DFT results

compound	space group	case	theory	result	experiment
tetragonal AlB<sub>2</sub>N<sub>3</sub>	I-4m2, no. 119	+1% biaxial strain in the (100) plane	PET-OMat-S (machine-learned potential)	direction-averaged lattice contribution to the thermal conductivity at 300 K 137.9 W/m-K; basal-plane (⊥ c) lattice thermal conductivity at T = 300 K 160.4 W/m-K; κ<sub>l</sub>,avg (300 K, no isotope scattering) 147.5 W/m-K	-
aluminium arsenide (AlAs)	-	-	GGA-PBEsol	direction-averaged lattice contribution to the thermal conductivity at 300 K 73.33 W/m-K; κ<sub>l</sub>,avg (300 K, no isotope scattering) 73.33 W/m-K	thermal conductivity 84 W/(m K) (bulk, approximate value)
c-boron nitride	-	-1.5% uniaxial strain along [110]	PET-OMat-S (machine-learned potential)	direction-averaged lattice contribution to the thermal conductivity at 300 K 808.6 W/m-K; κ<sub>l</sub>,avg (300 K, no isotope scattering) 1670 W/m-K	unstrained BN (zinc blende, F-43m): thermal conductivity 7.4 W/(cm K) (300 K, highest experimentally achieved)
zinc-blende boron monophosphide	-	-	PET-OMat-S (machine-learned potential)	direction-averaged lattice contribution to the thermal conductivity at 300 K 416.6 W/m-K; κ<sub>l</sub>,avg (300 K, no isotope scattering) 465.4 W/m-K	thermal conductivity 490 W/(m K) (295 K, time-domain thermoreflectance)
cubic magnesium monosulfide (MgS)	F-43m, no. 216	-	PET-MAD-S 1.6 (machine-learned potential)	direction-averaged lattice contribution to the thermal conductivity at 300 K 50.03 W/m-K; κ<sub>l</sub>,avg (300 K, no isotope scattering) 53.28 W/m-K	-
tetragonal AlBP<sub>2</sub>	P-4m2, no. 115	at 5 GPa	PET-OMAD-S (machine-learned potential)	direction-averaged lattice contribution to the thermal conductivity at 300 K 99.83 W/m-K; basal-plane (⊥ c) lattice thermal conductivity at T = 300 K 108.5 W/m-K; c-axis lattice thermal conductivity at 300 K 82.46 W/m-K; κ<sub>l</sub>,avg (300 K, no isotope scattering) 101.2 W/m-K	-
α-NaFeO2-type potassium bismuth disulfide	-	-	PET-MAD-S 1.6 (machine-learned potential)	direction-averaged lattice contribution to the thermal conductivity at 300 K 1.819 W/m-K; basal-plane (⊥ c) lattice thermal conductivity at T = 300 K 2.069 W/m-K; c-axis lattice thermal conductivity at 300 K 1.319 W/m-K; κ<sub>l</sub>,avg (300 K, no isotope scattering) 1.821 W/m-K	-
trigonal Ge<sub>5</sub>Si	P3m1, no. 156	+0.75% biaxial strain in the (11-20) plane	PET-OMAD-S (machine-learned potential)	direction-averaged lattice contribution to the thermal conductivity at 300 K 30.89 W/m-K; basal-plane (⊥ c) lattice thermal conductivity at T = 300 K 33.31 W/m-K; c-axis lattice thermal conductivity at 300 K 26.05 W/m-K; κ<sub>l</sub>,avg (300 K, no isotope scattering) 34.34 W/m-K	-
α-dilithium oxide	-	-	PET-OMat-S (machine-learned potential)	direction-averaged lattice contribution to the thermal conductivity at 300 K 20.12 W/m-K; κ<sub>l</sub>,avg (300 K, no isotope scattering) 20.83 W/m-K	-
wurtzite CdS	P63mc	-	PET-OMat-S (machine-learned potential)	direction-averaged lattice contribution to the thermal conductivity at 300 K 14.99 W/m-K; basal-plane (⊥ c) lattice thermal conductivity at T = 300 K 14.50 W/m-K; c-axis lattice thermal conductivity at 300 K 15.97 W/m-K; κ<sub>l</sub>,avg (300 K, no isotope scattering) 15.71 W/m-K	thermal conductivity 20 W/(m K) (300 K, approximate), thermal conductivity 14 W/(m K) (greenockite, in the basal plane), thermal conductivity 20 W/(m K) (along c, 300 K)
cubic barium difluoride	-	-2.4% uniaxial strain along [001]	PET-OMat-S+D3(BJ) (machine-learned potential)	direction-averaged lattice contribution to the thermal conductivity at 300 K 7.605 W/m-K; basal-plane (⊥ c) lattice thermal conductivity at T = 300 K 7.587 W/m-K; c-axis lattice thermal conductivity at 300 K 7.641 W/m-K; κ<sub>l</sub>,avg (300 K, no isotope scattering) 7.625 W/m-K	unstrained BaF2 (Fm-3m): thermal conductivity 6.8 W/(m K) (300 K), thermal conductivity 11 W/(m K) (single crystal, 300 K), thermal conductivity 0.109 W/(cm K) (single crystal, 305 K)
CsNaS	P4/nmm	at 0.5 GPa	PET-MAD-S 1.6 (machine-learned potential)	direction-averaged lattice contribution to the thermal conductivity at 300 K 1.791 W/m-K; basal-plane (⊥ c) lattice thermal conductivity at T = 300 K 1.941 W/m-K; c-axis lattice thermal conductivity at 300 K 1.489 W/m-K; κ<sub>l</sub>,avg (300 K, no isotope scattering) 1.793 W/m-K	-